First-principles data

| compound | symmetry | system | theory | remark | result | experiment |
|---|---|---|---|---|---|---|
| Ti3VNiZn | Imm2 | - | LDA | - | computed band gap 0.0 eV | - |
| K2AuBr3Cl | Amm2 | - | r2SCAN | - | density 3.958 g/cm³; mean distance to the nearest neighbour 2.730 Å; lattice constant a 4.215 Å; lattice constant b 10.24 Å; lattice constant c 10.70 Å; mean distance from K to its 8 nearest neighbours 3.365 Å | - |
| Ta3NbC2 | Pm | - | PET-OMAD-S (machine-learned potential) | - | bulk modulus 221 GPa | - |
| TiMoZnAl | Pmmm | - | PBEsol | without LO-TO splitting | top optical phonon 331 cm⁻¹ | - |
| CaAg4P2 | Cmmm | at 10 gigapascals | r2SCAN | - | density of states within about 0.2 eV of the Fermi level 0.224 states/eV per atom | - |
| LaPbSbO6 | P312 | on the lattice of LaSnSbO6 | HSE06 | - | computed smallest direct gap 4.184 eV | - |
| BaNb2O6 | C2/m | - | HSE06 | - | computed band gap 5.1 eV | BaNb2O6 (C2221): band gap 3.77 eV (powder, diffuse reflectance) |
| MgZn4S4Se | Imm2 | - | PBEsol | - | hole mass (harmonic mean over directions) 0.435 m_e; shear modulus (Hill average) 28.77 GPa; Young's modulus (Hill average) 76.07 GPa; Poisson's ratio (Hill average) 0.322; longitudinal speed of sound in a polycrystal 5.232 km/s | - |
| Hf2ZrTa3Mn6 | Cmmm | - | optB86b-vdW | - | net moment 0.1 μB per atom | - |
| Ba2ZrTiO6 | Fm-3m | -1.5% uniaxial strain along [111] | r2SCAN0+SOC | - | computed band gap 4.9 eV | unstrained Ba2ZrTiO6 (alloy, Pm-3m): band gap 3.3 eV (diffuse reflectance) |
| TaW3N4 | Amm2 | - | HSE03+SOC | - | computed band gap 0.0 eV | - |
| CuIr3 | Cmmm | under uniaxial strain of +2.4% in the [100] direction | WC | - | computed band gap 0.0 eV | - |
| cubic InN | - | (001)-plane biaxial strain: +2.4% | r2SCAN | - | density 6.739 g/cm³; mean distance to the nearest neighbour 2.178 Å; shortest distance from N to its first shell of neighbours 2.178 Å; longest distance from N to its first shell of neighbours 2.178 Å; strain normal to the (001) plane -3.381 % | unstrained InN (cubic, F-43m): density 6.97 g/cm³ (X-ray) |
| In4AlP3Sb2 | Imm2 | - | r2SCAN | without LO-TO splitting | top optical phonon 364 cm⁻¹ | - |
| MnCo2Sn | Fm-3m | - | r2SCAN | - | volume 13 Å³ per atom | volume 13.57 Å³/atom (diffraction) |
| LaAuZn2Ge | Imm2 | - | r2SCAN-L | - | density of states within about 0.2 eV of the Fermi level 0.351 states/eV per atom | - |
| beta-Cu2HgI4 | I-42m | -3% uniaxial strain along [001] | r2SCAN | - | volume 33 Å³ per atom | unstrained Cu2HgI4 (I-42m): volume 32.45 Å³/atom (diffraction) |
| BeCuF4 | P21/c | - | r2SCAN | without LO-TO splitting | top optical phonon 706 cm⁻¹ | - |
| ErPtBi | F-43m | (001)-plane biaxial strain: -2% | HSE06 | - | computed band gap 0.0 eV | - |
| LuVO4 | Cmcm | - | PBEsol | - | volume 14 Å³ per atom | LuVO4 (I41/amd): volume 12.80 Å³/atom (298 K, diffraction) |
| Pb3GeSi6 | R3m | - | HSE06 | - | volume 26 Å³ per atom | - |
| Ba4BiAsO8 | Cmmm | - | HISS+SOC | - | volume 16 Å³ per atom | - |
| Sr2GeTe2F2 | P-4m2 | - | PET-MAD-S 1.6 (machine-learned potential) | - | volume 26 Å³ per atom | - |
| NiAs-type SnCu | P63/mmc | (10-10)-plane biaxial strain: -2.4% | HSE06 | - | volume 18 Å³ per atom | unstrained SnCu (P63/mmc): volume 19.33 Å³/atom (diffraction) |
| KLaSrF6 | P3 | - | PBEsol | - | density 4.680 g/cm³; mean distance to the nearest neighbour 2.460 Å; lattice constant a 6.435 Å; lattice constant c 3.755 Å; mean distance from the Sr site to its 9 nearest neighbours 2.554 Å | - |
| In2GaN3 | P-3m1 | - | LDA | - | mean electron mass 0.23 electron masses | - |
| Ni2AuSn2 | P3m1 | - | LDA | - | computed band gap 0.0 eV | - |
| Heusler ZrPd2Al | Fm-3m | - | MS-B86bl | - | volume 17 Å³ per atom | - |
| MgBe2ZnSe2S2 | P2 | - | mBEEF | doubtful: the cell isn't fully relaxed | energy of formation -1.0 eV per atom | - |
| B11 TiAu | - | - | HSE06 | - | energy of formation -0.4 eV per atom | - |
| YRuSi | P4/nmm | - | PET-OMat-S (machine-learned potential) | - | shear modulus (Hill average) 53.94 GPa; Young's modulus (Hill average) 136.8 GPa; elastic constant C11 202.2 GPa; elastic constant C12 71.89 GPa; elastic constant C13 59.40 GPa; elastic constant C33 125.2 GPa | - |
| SrNiAuCd | R3m | +3% biaxial strain in the (11-20) plane | PBEsol | without LO-TO splitting | top optical phonon 204 cm⁻¹ | - |